First-principles data

1. Sn2HfGeN4 (Cm), +2% uniaxial strain along [010]: RS-DDH theoretical energy gap 1.89 eV
2. InSbO3 (R3m), at 4.5 GPa: PBEsol (remark: doubtful: two programs disagree under PBEsol) birefringence (n$_e$ − n$_o$) -0.095
3. Na4Ag2BrCl5 (Cmmm): PET-OMat-S+D3(BJ) (machine-learned potential) compression modulus 33 GPa
4. In$_2$ZnGeN$_4$ (#82): r2SCAN+D3(BJ)-ATM formation energy from the elements -0.22 eV per atom
5. Ba2MgIn3 (Cm), at 1 GPa: rev-vdW-DF2 D(E) averaged from about 0.2 eV below to about 0.2 eV above E$_F$ 0.530 states/eV per atom
6. scandium monosulfide (ScS) (#194): PBEsol D(E) averaged from about 0.4 eV below to about 0.4 eV above E$_F$ 0.616 states/eV per atom
7. GeS (P21/m): HSE06+D3(BJ) mean atomic volume 23.1 Å^3/atom [observed: GeS (Pnma): volume 20.54 Å³/atom (diffraction)]
8. Ba2LaTaSe6 (R-3): PBEsol formation energy from the elements -1.52 eV per atom
9. tin mercury zinc telluride (SnHg$_2$ZnTe$_4$) (#160): PBEsol formation energy from the elements -0.13 eV per atom
10. Ca2HfZrN4 (P2/m): PET-OMat-S (machine-learned potential) G$_{VRH}$ 123.5 GPa, E$_{VRH}$ 294.9 GPa, largest normal-mode wavenumber at the simulation cell's Brillouin-zone center 604.7 cm^-1, ν (Hill average) 0.194, polycrystalline longitudinal elastic wave velocity v$_l$ 7.160 km s⁻¹, transverse elastic wave velocity in the polycrystal 4.413 km s⁻¹
11. Ba4AsSe2Cl (P2/m): LDA (remark: doubtful: it includes the strain energy of another functional's geometry) formation energy from the elements -1.89 eV per atom
12. Ge$_3$Se$_2$Te (#15): PBEsol formation energy from the elements -0.17 eV per atom